Simulation summary

Within DFT-r2SCAN, MgCd3S4 (P3m1) (+3% uniaxial strain along [0001]) is found to have an a of 4.090 Å, a length of lattice vector c of 13.80 Å, a ρ of 4.069 g cm⁻³, a ⟨d<sub>NN</sub>⟩ of 2.520 Å, a shortest bond length from Mg to its first coordination sphere of 2.478 Å and a longest Mg–neighbour distance in the first coordination sphere of 2.488 Å.
Within DFT-r2SCAN, Sc6P3TeSe2 (C2/m) is found to have an a of 6.641 Å, a unit-cell parameter b of 11.49 Å, a length of lattice vector c of 6.786 Å, a ρ of 4.397 g cm⁻³, a ⟨d<sub>NN</sub>⟩ of 2.648 Å and a lattice parameter β (conventional cell) of 109.1 °.
Within DFT-r2SCAN, Au2Cu3 (I4/mmm) (at 3 GPa) is found to have an a of 3.055 Å, a length of lattice vector c of 14.64 Å, a ρ of 14.22 g cm⁻³ and a ⟨d<sub>NN</sub>⟩ of 2.578 Å.
Within DFT-PBEsol, chalcopyrite CdSnAs<sub>2</sub> (I-42d) ((110) biaxial strain, ε = +0.8%) is found to have an a of 6.109 Å, a length of lattice vector c of 12.10 Å, a ρ of 5.604 g cm⁻³, a ⟨d<sub>NN</sub>⟩ of 2.631 Å, a shortest bond length from As to its first coordination sphere of 2.629 Å and a longest As–neighbour distance in the first coordination sphere of 2.645 Å. Experimentally, unstrained CdSnAs2 (I-42d) has a = 6.093 Å. Experimentally, unstrained CdSnAs2 (chalcopyrite, I-42d) has a density of 5.72 g/cm³.
ZrZn<sub>5</sub> (Cmmm) was studied in DFT-r2SCAN, where its a equals 4.025 Å, its unit-cell parameter b equals 11.32 Å, its length of lattice vector c equals 4.117 Å, its ρ equals 7.404 g cm⁻³ and its ⟨d<sub>NN</sub>⟩ equals 2.668 Å.
TiWTaC<sub>3</sub> (Imm2) was studied in DFT-PBEsol, where its a equals 3.078 Å, its unit-cell parameter b equals 4.355 Å, its length of lattice vector c equals 9.240 Å, its ρ equals 12.03 g cm⁻³ and its ⟨d<sub>NN</sub>⟩ equals 2.161 Å.
Within DFT-HSE06, ordered In<sub>0.25</sub>Ga<sub>0.5</sub>Al<sub>0.25</sub>As (Pmm2) ((100) biaxial strain, ε = +2.4%) is found to have an a of 4.035 Å, a unit-cell parameter b of 4.187 Å, a length of lattice vector c of 11.89 Å, a ρ of 4.803 g cm⁻³, a ⟨d<sub>NN</sub>⟩ of 2.508 Å and a shortest bond length from In to its first coordination sphere of 2.632 Å.
InAlS2 (I4/mcm) was studied in DFT-r2SCAN, where its a equals 7.906 Å, its length of lattice vector c equals 5.841 Å, its ρ equals 3.747 g cm⁻³ and its ⟨d<sub>NN</sub>⟩ equals 2.423 Å.
ordered Ga<sub>0.25</sub>Al<sub>0.75</sub>P<sub>0.25</sub>As<sub>0.75</sub> (Pmm2) was studied in DFT-HSE06, where its a equals 3.982 Å, its unit-cell parameter b equals 7.966 Å, its length of lattice vector c equals 5.622 Å, its ρ equals 3.784 g cm⁻³, its ⟨d<sub>NN</sub>⟩ equals 2.417 Å and its mean Al–neighbor distance (4 nearest neighbors) equals 2.441 Å.
Bi2OS2 (P4/nmm) (+3% biaxial strain in the (110) plane) was studied in HSE06+D3, where its a equals 3.969 Å, its length of lattice vector c equals 14.39 Å, its ρ equals 7.303 g cm⁻³, its ⟨d<sub>NN</sub>⟩ equals 2.494 Å, its shortest bond length from S to its first coordination sphere equals 2.503 Å and its longest S–neighbour distance in the first coordination sphere equals 2.890 Å. When unstrained Bi2OS2 (P4/nmm) is measured, a = 3.961, c = 13.808 Å (powder XRD).
Within DFT-r2SCAN, ZnHfN<sub>2</sub> (P3m1) (at p = 5 GPa) is found to have an a of 3.216 Å, a length of lattice vector c of 5.235 Å, a ρ of 9.631 g cm⁻³, a ⟨d<sub>NN</sub>⟩ of 2.011 Å, a shortest bond length from Zn to its first coordination sphere of 1.916 Å and a longest Zn–neighbour distance in the first coordination sphere of 2.116 Å.
AlB<sub>4</sub>N<sub>5</sub> (I-4m2) was studied in DFT-r2SCAN, where its a equals 2.646 Å, its length of lattice vector c equals 19.16 Å, its ρ equals 3.472 g cm⁻³, its ⟨d<sub>NN</sub>⟩ equals 1.614 Å, its shortest bond length from N to its first coordination sphere equals 1.590 Å and its longest N–neighbour distance in the first coordination sphere equals 1.598 Å.
ordered Sn<sub>0.2</sub>Ge<sub>0.7</sub>Si<sub>0.1</sub> (Cm) was studied in DFT-r2SCAN, where its a equals 21.45 Å, its unit-cell parameter b equals 4.119 Å, its length of lattice vector c equals 5.819 Å, its ρ equals 5.194 g cm⁻³, its ⟨d<sub>NN</sub>⟩ equals 2.470 Å and its lattice parameter β (conventional cell) equals 105.7 °.
InGa2P2As (I-4m2) was studied in DFT-r2SCAN, where its a equals 4.004 Å, its length of lattice vector c equals 17.09 Å, its ρ equals 4.742 g cm⁻³, its ⟨d<sub>NN</sub>⟩ equals 2.424 Å, its shortest bond length from As to its first coordination sphere equals 2.451 Å and its longest As–neighbour distance in the first coordination sphere equals 2.451 Å.
AlB2-type ScZn<sub>2</sub> was studied in DFT-PBEsol, where its a equals 4.291 Å, its length of lattice vector c equals 3.136 Å, its ρ equals 5.837 g cm⁻³ and its ⟨d<sub>NN</sub>⟩ equals 2.629 Å.
Within DFT-r2SCAN, B<sub>4</sub>PAsSb<sub>2</sub> (Pmm2) (at p = 3 GPa) is found to have an a of 3.474 Å, a unit-cell parameter b of 3.477 Å, a length of lattice vector c of 9.894 Å, a ρ of 5.455 g cm⁻³, a ⟨d<sub>NN</sub>⟩ of 2.108 Å and a shortest bond length from P to its first coordination sphere of 2.029 Å.
Within DFT-r2SCAN, SrPb<sub>3</sub>S<sub>4</sub> (R-3m) (uniaxially strained by -0.5% along [1-100]) is found to have an a of 4.226 Å, a length of lattice vector c of 41.65 Å, a ρ of 6.456 g cm⁻³, a ⟨d<sub>NN</sub>⟩ of 2.990 Å, a shortest bond length from S to its first coordination sphere of 2.988 Å and a longest S–neighbour distance in the first coordination sphere of 3.015 Å.
Within DFT-r2SCAN, VPd<sub>2</sub>Pt (P4/mmm) is found to have an a of 3.860 Å, a length of lattice vector c of 3.924 Å, a ρ of 13.03 g cm⁻³ and a ⟨d<sub>NN</sub>⟩ of 2.729 Å.
GaAl<sub>2</sub>PAs<sub>2</sub> (Imm2) was studied in DFT-r2SCAN, where its a equals 3.963 Å, its unit-cell parameter b equals 11.89 Å, its length of lattice vector c equals 5.605 Å, its ρ equals 3.829 g cm⁻³, its ⟨d<sub>NN</sub>⟩ equals 2.400 Å and its mean P–neighbor distance (2 nearest neighbors) equals 2.372 Å.
Within DFT-r2SCAN, LiO (C2/m) (uniaxially strained by -3.6% along [010]) is found to have an a of 5.722 Å, a unit-cell parameter b of 3.352 Å, a length of lattice vector c of 3.887 Å, a ρ of 2.211 g cm⁻³, a ⟨d<sub>NN</sub>⟩ of 1.718 Å and a shortest bond length from O to its first coordination sphere of 1.514 Å. Experimentally, unstrained LiO (hexagonal, P63/mmc) has a density of 2.31 g/cm³ (298 K).
ScZrTaO<sub>6</sub> (P4<sub>2</sub>nm) ((001) biaxial strain, ε = +1.2%) was studied in DFT-HSE06, where its a equals 4.849 Å, its length of lattice vector c equals 9.433 Å, its ρ equals 6.186 g cm⁻³, its ⟨d<sub>NN</sub>⟩ equals 2.017 Å, its shortest bond length from Zr to its first coordination sphere equals 2.086 Å and its longest Zr–neighbour distance in the first coordination sphere equals 2.116 Å.
Within DFT-HSE06, CsNbCl<sub>6</sub> (R-3) (at p = 4 GPa) is found to have an a of 9.073 Å, a length of lattice vector c of 8.508 Å, a ρ of 3.601 g cm⁻³, a ⟨d<sub>NN</sub>⟩ of 2.478 Å, a shortest bond length from Nb to its first coordination sphere of 2.337 Å and a longest Nb–neighbour distance in the first coordination sphere of 2.337 Å.
Within DFT-r2SCAN, ordered Mg<sub>0.75</sub>Zn<sub>0.25</sub>O (C2/m) ((010) biaxial strain, ε = -1.6%) is found to have an a of 9.725 Å, a unit-cell parameter b of 3.010 Å, a length of lattice vector c of 5.080 Å, a ρ of 4.589 g cm⁻³, a ⟨d<sub>NN</sub>⟩ of 2.067 Å and a shortest bond length from O to its first coordination sphere of 2.061 Å.
Within DFT-r2SCAN, ordered InAs<sub>0.5</sub>Sb<sub>0.5</sub> (P4/nmm) is found to have an a of 5.785 Å, a length of lattice vector c of 6.397 Å, a ρ of 6.612 g cm⁻³ and a ⟨d<sub>NN</sub>⟩ of 2.803 Å.
Within DFT-r2SCAN, GaAl<sub>6</sub>BN<sub>8</sub> (P-4m2) ((001) biaxial strain, ε = +2%) is found to have an a of 6.209 Å, a length of lattice vector c of 4.188 Å, a ρ of 3.646 g cm⁻³, a ⟨d<sub>NN</sub>⟩ of 1.814 Å, a shortest bond length from Ga to its first coordination sphere of 1.961 Å and a longest Ga–neighbour distance in the first coordination sphere of 1.961 Å.
Te<sub>2</sub>As<sub>2</sub>S (R-3m) was studied in HSE06+D3, where its a equals 3.870 Å, its length of lattice vector c equals 28.90 Å, its ρ equals 5.809 g cm⁻³ and its ⟨d<sub>NN</sub>⟩ equals 2.733 Å.
Within DFT-r2SCAN, CsRbHOCl (P1) (+1.5% biaxial strain in the (001) plane) is found to have an a of 4.555 Å, a unit-cell parameter b of 4.552 Å, a length of lattice vector c of 6.897 Å, a ρ of 3.212 g cm⁻³, a ⟨d<sub>NN</sub>⟩ of 2.128 Å and a perpendicular strain ε<sub>⊥</sub> along the (001) normal of -0.771 %.
ordered RbAgSe<sub>0.5</sub>Te<sub>0.5</sub> (P-6m2) was studied in DFT-HSE06, where its a equals 4.716 Å, its length of lattice vector c equals 10.22 Å, its ρ equals 5.006 g cm⁻³, its ⟨d<sub>NN</sub>⟩ equals 3.038 Å, its shortest bond length from Se to its first coordination sphere equals 2.723 Å and its longest Se–neighbour distance in the first coordination sphere equals 2.723 Å.
Within DFT-HSE06, Cs<sub>3</sub>Bi<sub>2</sub>Br<sub>9</sub> perovskite ((0001) biaxial strain, ε = -3%) is found to have an a of 7.905 Å, a length of lattice vector c of 10.26 Å, a ρ of 4.595 g cm⁻³, a ⟨d<sub>NN</sub>⟩ of 3.045 Å, a shortest bond length from Br to its first coordination sphere of 2.728 Å and a longest Br–neighbour distance in the first coordination sphere of 2.983 Å. As measured, unstrained Cs3Bi2Br9 (P-3m1) has a density of 4.65 g/cm³. As measured, unstrained Cs3Bi2Br9 (trigonal (I), P-3m1) has a = 7.969, c = 9.858 Å (300 K, powder XRD).
Within DFT-r2SCAN, CaPdAg<sub>4</sub> (F-43m) is found to have an a of 7.724 Å, a ρ of 8.330 g cm⁻³ and a ⟨d<sub>NN</sub>⟩ of 2.882 Å.
Na<sub>2</sub>MgGeSe<sub>4</sub> (I-4) (at p = 1 GPa) was studied in DFT-HSE06, where its a equals 6.789 Å, its length of lattice vector c equals 9.237 Å, its ρ equals 3.579 g cm⁻³, its ⟨d<sub>NN</sub>⟩ equals 2.517 Å and its average of the 4 shortest interatomic distances from the Ge site equals 2.351 Å.
Within DFT-PBEsol, defect chalcopyrite CdIn<sub>2</sub>Te<sub>4</sub> is found to have an a of 6.234 Å, a length of lattice vector c of 12.42 Å, a ρ of 5.865 g cm⁻³ and a ⟨d<sub>NN</sub>⟩ of 2.808 Å. Measurements on it find a = 6.205, c = 12.401 Å (X-ray diffraction) and a density of 5.9 g/cm³ (defect chalcopyrite).